Simulation summary

## BaPt in No. 194
HSE03 results
atomic volume: 31 Å^3/atom
expt.: volume 30.01 Å³/atom (293 K, diffraction)

## Ba3ZnCdSb4 in No. 8
AM05 results
mixing enthalpy with respect to C2/m Ba3Zn2Sb4 and C2/m Ba3Cd2Sb4: 5.250 meV/atom

## B4PNSb2 in No. 160
DFT (PBEsol) results
DOS near EF (about ±0.2 eV): 0.113 states/eV per atom

## TiAl3 in Pmmm
DFT (r2SCAN) results
Debye temperature derived from elastic moduli: 626.4 K
expt.: TiAl3 (I4/mmm): Debye temperature 681 K (single crystal, 295 K, from elastic constants, ultrasonic velocities)

## Ba5TeSe4 in No. 71
DD-PBE0 results
calculated Eg^dir: 3.082 eV

## NiSiGe in No. 31
PET-OMat-S (machine-learned potential) results
atomic volume: 15 Å^3/atom

## Ba2AuN in No. 166
PET-OMat-S (machine-learned potential) results
incompressibility: 34 GPa

## ScRuRh2B in No. 123
hybrid DFT (HSE06) results
calculated bandgap: 0.0 eV

## Cs2TiBr4Cl2 in I4/mmm
DFT (PBEsol) results
heat of formation: -1.8 eV per atom

## Hf4C2AsSe in No. 187
DFT (r2SCAN) results
phonon-limited basal-plane resistivity at 300 K: 21.26 μΩ·cm
phonon-limited resistivity along the c axis at 300 K: 55.86 μΩ·cm
electron-phonon mass enhancement parameter λ: 0.362
electron mean free path at 300 K: 7.327 nm

## Cr2Ni in No. 227
LDA (VWN) results
DOS near EF (about ±0.2 eV): 0.982 states/eV per atom

## Ba2Sr2AsSbI2 in No. 10, cell parameters taken from Ba2Sr2AsSbBr2
DFT (r2SCAN) results
lowest ω_opt(Γ) (< 0 if imaginary): 38.13 cm-1

## Rh2PdZn3 in No. 123, P = 12 GPa
DFT (PBEsol) results
lowest ω_opt(Γ) (< 0 if imaginary): 121.0 cm-1

## ScTaO4 in No. 119
vdW-DF-cx results
harmonic mean of the directional hole effective masses: 1.960 m₀

## Cu2Al in No. 36
DFT (r2SCAN) results
remark: without LO-TO splitting
highest-frequency Γ mode without LO–TO splitting: 338 cm-1

## TaMoCo2 in No. 65
DFT (LDA) results
heat of formation: -0.1 eV per atom